Computed values

With SCAN+rVV10, we obtain for a neutral Se vacancy (site 5 of 6) in Cd5ZnSe6 (space group P1) (24-atom cell, from the pure elements) (remark: doubtful: it includes the strain energy of another functional's geometry) an energy of formation of 2.9 eV.

With GGA-PBEsol, we obtain for neutral antisite Zr on the S sublattice in S2 Zr5 (space group P-1, #2) (S-rich limit, 28-atom supercell) an energy of formation of 7.1 eV.

Calculations on a (100) film of Hf1 S8 Sn2 Zr1 (≈12-Å-thick layer) with GGA-PBEsol yield an ionization energy of 6.0 eV.

With LDA+SOC, we obtain for BiScTe3 (space group R3m) a calculated band gap of 0.0 eV.

Calculations on a (0 0 1) slab of scheelite ScVO4 (t_film = 10.6 Å) with r²SCAN yield an ionization energy of 8.1 eV.

Calculations on As replacing S (site 2 of 3) in Hf1 S3 Se3 Sn2 (space group P3m1, #156) (sublattice concentration 1/12) with r2SCAN+D3(BJ) yield a unit-cell edge length a of 3.722 angstrom, a c-axis length of 18.36 angstrom, a doped-site bond distance d_avg, averaged over the 3 nearest neighbours of 2.700 angstrom and a relative change in volume per atom of 0.602 %.

Calculations on W replacing Nb (site 2 of 2) in Nb2 Pt1 S8 Ti1 (space group P3m1, #156) (sublattice concentration 1/8) with HSE06+D3(BJ) yield an average DOS within approximately ±0.4 eV of the Fermi level of 0.266 states/eV per atom.

Calculations on Nb replacing Hf in Hf1 N6 Ta5 (space group P-3m1, #164) (sublattice concentration 1/4) with r²SCAN yield an average DOS within approximately ±0.4 eV of the Fermi level of 0.268 states/eV per atom.

With r²SCAN, we obtain for Ca3 Ge2 O8 Pb1 (space group C2, #5) a K0 of 95 GPa.

With HSEsol, we obtain for Mg4 Rb1 Sb3 (space group R-3m, #166) a calculated largest gap near EF of 1.263 eV and a calculated highest occupied to lowest unoccupied eigenvalue gap of 1.263 eV.

With optPBE-vdW, we obtain for a neutral Ge vacancy (site 2 of 2) in Ge1 Hf2 (space group P-62m, #189) (Ge-rich limit, 27-atom supercell) (remark: doubtful: it includes the strain energy of another functional's geometry) an energy of formation of 3.7 eV.

With PBEsol+DMFT, we obtain for Co1 Ti4 Zr1 (space group P4/mmm, #123) a largest local d moment surviving at long times in the paramagnet of 0.278 μ_B, a maximum instantaneous local moment of a d shell of 1.664 μ_B and an effective mass enhancement of 1.229.

With r²SCAN, we obtain for MnSi2 (space group I4/mmm) a calculated band gap of 0.0 eV.

With r²SCAN, we obtain for a neutral Au vacancy (11-fold site) in Ag1 Au4 Cu2 (space group Pbam, #55) (supercell size: 28 atoms, reference: pure elements) an energy of formation of 1.0 eV.

With r²SCAN, we obtain for Mo13 Ti3 (space group Amm2, #38) an average DOS within approximately ±0.4 eV of the Fermi level of 0.608 states/eV per atom.

Calculations on In replacing Si in Bi2 O7 Si2 (space group C2/m, #12) (sublattice concentration 1/6) with GGA-PBEsol yield a calculated largest gap near EF of 2.198 eV and a calculated highest occupied to lowest unoccupied eigenvalue gap of 0.000 eV.

With SevenNet-0 (machine-learned potential), we obtain for a neutral Ca vacancy in Ca2 O4 Ti1 (space group Fddd, #70) (supercell size: 28 atoms, reference: pure elements) an energy of formation of 8.6 eV.

Calculations on Br2 Fr5 I3 (space group C2/m, #12) with PET-MAD-S 1.6+D3(BJ) (machine-learned potential) yield a Hill shear modulus of 4.61 GPa, a Hill-averaged Young's modulus of 12.01 GPa, a ν_VRH of 0.301, a longitudinal wave velocity of the polycrystalline aggregate of 1.802 km s⁻¹, a shear sound speed (polycrystalline) of 0.961 km s⁻¹ and a Debye temperature derived from elastic moduli of 84.03 K.

With PET-OMat-S (machine-learned potential), we obtain for Ge replacing Sn in Ca2 Pt2 Sn1 (space group C2/m, #12) (sublattice concentration 1/6) a substitution energy E_sub of 0.0 eV.

Calculations on a (0 1 0) slab of Cs2 H1 Pb1 Sb1 (space group P21/m, #11) (t_film = 13.9 Å) with rMS-RPBEl yield an ionization energy of 2.4 eV.

Calculations on a (1 0 1) slab of Ge3 Ni2 Sc1 (space group I4/mmm, #139) (t_film = 7.7 Å) with HSE yield a calculated band gap of 0.0 eV.

Calculations on a (1 0 0) slab of B1 Fe2 Mn1 (space group I-4, #82) (t_film = 8.3 Å) with HSE yield a calculated band gap of 0.0 eV.

Calculations on a neutral H interstitial in Ag1 O3 Sb1 (space group C2/m, #12) (supercell size: 30 atoms, reference: pure elements) with SevenNet-l3i5 (machine-learned potential) yield an energy of formation of -0.2 eV.

With HISS, we obtain for a (10-10) slab of N1 Ti2 (space group P-31m, #162) (t_film = 11.8 Å) (remark: doubtful: it includes the strain energy of another functional's geometry) a surface energy γ of 2.4 J m-2.

Calculations on a (1 0 0) slab of Ag1 Au8 Pd2 (space group C2/m, #12) (t_film = 14.0 Å) with r²SCAN (remark: doubtful) yield an average DOS within approximately ±0.2 eV of the Fermi level of 0.332 states/eV per atom.

With r2SCAN+rVV10, we obtain for a (1 0 0) slab of Co2 Ni3 Pd1 (space group C2/m, #12) (t_film = 8.2 Å) an average DOS within approximately ±0.2 eV of the Fermi level of 0.999 states/eV per atom, a spin polarization near the Fermi level of -68.00 % and a max. atomic spin moment ms of 2.085 μ_B.

Calculations on Al1 Fe1 (space group Pm-3m, #221) with AM05+SOC yield an average DOS within approximately ±0.4 eV of the Fermi level of 1.189 states/eV per atom, a max. atomic spin moment ms of 0.698 μ_B and a highest atom-resolved orbital moment mL in absolute value of 0.043 μ_B. When Al1 Fe1 (Pm-3m) is measured, the ordered moment is 0 μB (for Fe).

Calculations on ThS2 (space group Fm-3m) with HSE yield a calculated lowest direct bandgap of 3.366 eV.

With rVV10, we obtain for Hf3Zr2Se7Te3 (space group P3m1) an average DOS within approximately ±0.4 eV of the Fermi level of 0.254 states/eV per atom.

With GGA-PBEsol, we obtain for N3 Sc4 Zn1 (space group P63/mmc, #194) an E_f of -1.6 eV per atom.

Calculations on Br2 Cl4 Mo1 Rb2 (space group I4/mmm, #139) with r²SCAN yield a magnetic moment per atom of 0.2 μB/atom.

Calculations on Cs2SnBr3ClI2 (space group Fmm2) with M06-SX (remark: doubtful) yield a direction-averaged hole mass mh (harmonic mean) of 1.046 mₑ.